DFT results

CrPt in P4/mmm, -3% uniaxial strain along [001] / PBEsol / volume: 13.3 Å³/atom
K5CuP2 (potassium copper phosphide) in R-3m, no. 166 / r2SCAN / volume: 28.9 Å³/atom
Nb2Se3 in P21/m, +1.2% biaxial strain in the (100) plane / MACE-MPA-0 (machine-learned potential) / volume: 21.4 Å³/atom; vs experimental value: unstrained Nb2Se3 (P21/m): volume = 20.02 Å³/atom (diffraction)
BaLa2ZnS5 (barium lanthanum zinc sulfide) in I4/mcm, no. 140 / PBEsol / volume: 23.3 Å³/atom; vs experimental value: volume = 24.20 Å³/atom (diffraction)
cadmium tin diarsenide in Fdd2, no. 43 / SevenNet-l3i5 (machine-learned potential) / volume: 29.5 Å³/atom
PbCu3S2Se2 in Fmm2, no. 42 / r2SCAN / volume: 21.4 Å³/atom
Ga2AlN2P in Imm2, no. 44 / PET-MAD-S 1.6 (machine-learned potential) / volume: 13.7 Å³/atom
Li2WF6 in P-31m, P-31m order with 33% unlike pairs / r2SCAN / volume: 10.7 Å³/atom
L12 HfPt3 in Pm-3m / PBEsol / volume: 15.8 Å³/atom; vs experimental value: HfPt3 (P63/mmc): volume = 15.83 Å³/atom (diffraction)
LiPbBr3 (lithium lead bromide) in Pm-3m, no. 221 / PBEsol / volume: 39.5 Å³/atom
Cd4HgSe5 in I-4 / PBEsol / volume: 28.4 Å³/atom
V2TaGe6 (vanadium tantalum germanide) in C222, no. 21 / PBEsol / volume: 14.8 Å³/atom
Co-Ag-Cu compound CoAg2Cu2 in I4/mmm, no. 139 / r2SCAN / volume: 13.8 Å³/atom
Cs4Li3AgTi2Te8 in C2, no. 5, under biaxial strain of -1% in the (001) plane / r2SCAN / volume: 36.7 Å³/atom
Ca4BiS2Cl in I4/mmm, no. 139 / PET-OMAD-S (machine-learned potential) / volume: 25.6 Å³/atom
In5GaAlP7 (indium gallium aluminum phosphide) in R3m, no. 160 / PET-OMat-S (machine-learned potential) / volume: 24.8 Å³/atom